Calculations on Al2AsGaInP3 (space group Pm) with HSE06@PBE yield a calculated band gap of 1.9 eV.
Calculations on O3SiZn (space group C2/m) with HSE06@PBE yield a calculated band gap of 4.5 eV.
Calculations on half-Heusler TiPtGe (space group F-43m) with r²SCAN yield a calculated band gap of 1.1 eV.
With PBE+D3(BJ), we obtain for a two-dimensional structure of MoSSe (space group C2/m) (1L) a calculated band gap of 1.6 eV. In experiments on MoSSe (P3m1), the optical gap is 1.78 eV (film, 1 layer, 0 K, photoluminescence of the neutral exciton).
Calculations on a two-dimensional structure of CdPbTe2 (space group R3m) (number of layers: 2) with LDA yield a calculated band gap of 0.7 eV.
Calculations on a (110)-oriented CNSc2 surface (space group P4/mmm) (film thickness 6.9 Å) with PBEsol yield a calculated band gap of 0.0 eV.
Calculations on BCo3 (space group Pnma) with r²SCAN yield a calculated band gap of 0.0 eV. When it is measured, the band gap is 0 eV (a metal, no gap).
Calculations on a two-dimensional structure of GeS4Sn (space group I4_1/a) (number of layers: 2) with r2SCAN+D3(BJ) yield a calculated band gap of 1.6 eV.
Calculations on a (100)-cut slab of Pd2Si2Th (~10 Å thick, outermost Pd replaced by Mn) with r²SCAN yield a calculated band gap of 0.0 eV.
Calculations on B33 NiZr (space group Cmcm) with r²SCAN yield a calculated band gap of 0.0 eV. Experiment gives NiZr (Cmcm) a band gap of 0 eV (CrB type, a metal, no gap).
Calculations on AlGaIn2O6 (space group R3) with HSE06 yield a calculated band gap of 3.7 eV.
Calculations on the (11-20) surface of Ge5Si (space group P3m1) (4.0 Å film, hydrogen-capped) with HSE06@PBE yield a calculated band gap of 2.5 eV.
With r²SCAN, we obtain for C2Si5Sn (space group Cm) a calculated band gap of 0.0 eV.
With PBEsol, we obtain for Al4As2GaInP4 (space group C2) a calculated band gap of 1.3 eV.
Calculations on AsIn2Sb (space group P3m1) with RPBE yield a calculated band gap of 0.0 eV. As measured, InAs0.50Sb0.50 (alloy, zinc blende, F-43m) has a band gap of 0.11 eV (film, 5 K, magneto-infrared transmission).
With PBEsol, we obtain for a (0001)-oriented D019 CdMg3 surface (film thickness 5.1 Å) a calculated band gap of 0.0 eV.